Computed values

| formula | symmetry | system | method | result | measured |
|---|---|---|---|---|---|
| Mo3 S5 Se1 | No. 8 | Cl_S center (site 3 of 5), doped with 6.67% chlorine | PBE+D3(BJ) | unit-cell parameter a 12.27 Å; lattice parameter b 3.169 Å; lattice parameter c 9.520 Å; average distance from the impurity site to the 3 nearest atoms 2.491 Å; relative change in mean atomic volume -0.059 % | - |
| Ge1 O8 Si1 Zr2 | No. 82 | Hf_Zr center (site 2 of 2), site fraction 1/4 | LDA | unit-cell parameter a 4.766 Å; lattice parameter c 10.38 Å; average distance from the impurity site to the 8 nearest atoms 2.173 Å; relative change in mean atomic volume -0.351 % | - |
| As3 Ga4 N1 | No. 215 | P_As center, site fraction 1/12 | PBEsol | unit-cell parameter a 5.358 Å; average distance from the impurity site to the 4 nearest atoms 2.354 Å; relative change in mean atomic volume -0.754 % | - |
| C2 Si1 W1 | No. 156 | N_C center (next to 3 Si and 1 W), site fraction 1/16 | PBE | unit-cell parameter a 3.091 Å; lattice parameter c 11.22 Å; average distance from the impurity site to the 4 nearest atoms 1.952 Å; relative change in mean atomic volume -0.794 % | - |
| Al3 Cu1 In2 O8 | No. 1 | - | PBE | unit-cell parameter a 3.269 Å; lattice parameter b 5.744 Å; lattice parameter c 8.703 Å | - |
| Co6 Ta1 W1 | No. 187 | Ni_Co center (site 2 of 2), doped with 5.56% nickel and biaxially strained by +0.75% in the (0001) plane | LDA | unit-cell parameter a 5.070 Å; lattice parameter c 4.020 Å; average distance from the impurity site to the 12 nearest atoms 2.511 Å; relative change in mean atomic volume 0.103 % | - |
| Al4 Cu1 Pt1 | No. 166 | Cd_Al center (4-fold site), site fraction 1/16 | r2SCAN | unit-cell parameter a 4.138 Å; lattice parameter c 20.35 Å; average distance from the impurity site to the 4 nearest atoms 2.634 Å; relative change in mean atomic volume 1.748 % | - |
| Ca2 Cl1 Fe1 O3 | No. 129 | - | PBE+D3(BJ) | unit-cell parameter a 3.805 Å; lattice parameter c 13.66 Å; ρ_calc 3.686 g/cm3; average nearest-neighbor distance ⟨d_NN⟩ 2.180 Å; mean interlayer distance 13.66 Å | a = 3.848, c = 13.65 Å (diffraction) |
| willemite-II Si3N4 | - | - | PBE | unit-cell parameter a 6.508 Å | - |
| Mo2 S3 Se1 | No. 156 | - | rev-vdW-DF2 | unit-cell parameter a 3.200 Å; lattice parameter c 12.49 Å | - |
| FeB-type TiSi | No. 62 | Ge_Si center, doped with 6.25% germanium | PBEsol | unit-cell parameter a 6.475 Å; lattice parameter b 3.628 Å; lattice parameter c 4.977 Å; average distance from the impurity site to the 9 nearest atoms 2.593 Å; relative change in mean atomic volume 0.477 % | - |
| C1 Ge2 Si1 | No. 156 | - | PBEsol | unit-cell parameter a 3.495 Å; lattice parameter c 12.05 Å; ρ_calc 4.828 g/cm3; average nearest-neighbor distance ⟨d_NN⟩ 2.106 Å; minimum interatomic distance 1.897 Å | - |
| SiSn | R-3m | Al substituting for Sn, 25% Al | PBEsol | unit-cell parameter a 4.039 Å; lattice parameter c 21.43 Å; average distance from the impurity site to the 4 nearest atoms 2.595 Å; relative change in mean atomic volume -5.498 % | - |
| Al4 Cu1 Ni3 | No. 65 | - | PBEsol | unit-cell parameter a 5.797 Å; lattice parameter b 11.47 Å; lattice parameter c 2.887 Å; ρ_calc 6.014 g/cm3; average nearest-neighbor distance ⟨d_NN⟩ 2.488 Å; average distance between Cu and its 14 nearest neighbours 2.682 Å | - |
| PtCu2 | Immm | Ni substituting for Pt, 20% Ni | PBE | unit-cell parameter a 2.677 Å; lattice parameter b 3.673 Å; lattice parameter c 7.891 Å; average distance from the impurity site to the 12 nearest atoms 2.597 Å; relative change in mean atomic volume -2.561 % | - |
| ZnTe | F-43m | - | PBE | unit-cell parameter a 6.182 Å | a = 6.104 Å (300 K) |